Computed values

With DFT (r2SCAN), we obtain for InZn<sub>3</sub>Sc<sub>4</sub> (R-3m, #166) a density of 5.23 g/cm³, a decomposition energy (negative if stable) of 10 meV per atom, an atomization energy per atom of 3.30 eV per atom and a D(E<sub>F</sub>) of 0.80 per eV per atom.
Calculations on VSi2O6 (C2/c) with r²SCAN+U yield a density of 3.30 g/cm³ and a decomposition energy (negative if stable) of 64 meV per atom.
Calculations on Ba<sub>2</sub>Si<sub>3</sub>O<sub>8</sub> (P2<sub>1</sub>/c, #14) with r²SCAN+rVV10 yield a volume of 15.5 A^3/atom. Measurements on it find a volume of 15.64 Å³/atom (diffraction).
With DFT (r2SCAN), we obtain for SnRh<sub>6</sub>W (P4/mmm, #123) a volume of 14.6 A^3/atom.